Computed values

ZnO (space group F-43m) by LDA+U => mean atomic volume 11 Å3/atom; vs measured: ZnO (P63mc): volume = 11.90 Å³/atom (298 K, diffraction)
BiSe3 (space group P4/mmm) by PBEsol => formation energy 0.2 eV per atom
In2NP (space group P3m1) by PBE => formation energy 0.1 eV per atom
Sn2NiB2O6 (space group P21/c) by r2SCAN => net spin moment 0.2 μ_B/atom
antimony phosphide, 2D slab by PBE (remark: doubtful) => VBM depth below vacuum 4.3 eV
IGZO (space group R3m), [0001] axis strained uniaxially by -2.4% by PBEsol (remark: doubtful: the differences between the cells may be largely numerical noise or rounding) => electron band mass 0.19 m_0; vs measured: unstrained InGaZnO4 (amorphous): electron mass = 0.34 m_e
In2GaAlP4 (space group P-4m2), biaxially strained by +1% in the (001) plane by PBEsol => mean atomic volume 23 Å3/atom
chromium(III) telluride (space group P-31c), biaxially strained by +2% in the (0001) plane by PBEsol => net spin moment 1.2 μ_B/atom; vs measured: unstrained Cr2Te3 (P-31c): net moment = 0.8 μB/atom (from magnetisation measurements)